First-principles data

At the DFT-PBE level, SnSe2 in #58 shows a cell volume per atom of 27.5 Å3/atom. Experimentally, SnSe2 (P-3m1) has a volume of 25.73 Å³/atom (diffraction).
According to DFT-PBE, ZrAgKSe3 in #63 has a computed electronic band gap of 0.39 eV.
According to r2SCAN+U, Fe2MnO4 in #74 has a formation energy from the elements of -1.80 eV per atom. Experiment gives Fe2MnO4 (Fd-3m) a formation enthalpy of -1230 kJ/mol (298 K, thermochemical tables).
According to optB86b-vdW, Sc2LuHoO6 in #38 (remark: 4f levels left out) has a computed electronic band gap of 2.31 eV.
At the PET-OMAD level, ScAlB2O6 in #148 shows a temperature derivative of pressure at constant volume and 300 K from a machine-learned interatomic potential of 2.43 MPa/K.
At the DFT-r2SCAN level, CrNiY2O6 in #14 shows a formation energy from the elements of -2.87 eV per atom.
At the DFT-r2SCAN level, Sr2Cu(SeO3)2Cl2 in P21/c shows a formation energy from the elements of -1.77 eV per atom.
According to DFT-PBE, PaPtSi in P-6m2 has a magnetic moment per atom of 0.00 μB per atom.
At the r2SCANh level, CdLi2GeO4 in #121 shows a cell volume per atom of 11.3 Å3/atom. Experiment gives CdLi2GeO4 (Pmn21) a volume of 11.65 Å³/atom (diffraction).
At the DFT-PBE level, Ir6Zr4Ge7 in #229 shows a cell volume per atom of 17.2 Å3/atom.
At the the learned potential PET-MAD, at its own relaxed structure and not DFT's level, CaGe2 in #129 shows a V (MLIP-relaxed) of 23.65 Å3/atom, a ML-potential formation energy at its own relaxed geometry of -0.287 eV per atom and a MLIP hull distance at the MLIP-optimized geometry of 270 meV per atom.
At the the learned potential PET-MAD, at its own relaxed structure and not DFT's level, Be4Os2KSe2 in #123 shows a V (MLIP-relaxed) of 15.98 Å3/atom, a ML-potential formation energy at its own relaxed geometry of -0.309 eV per atom and a MLIP hull distance at the MLIP-optimized geometry of 361 meV per atom.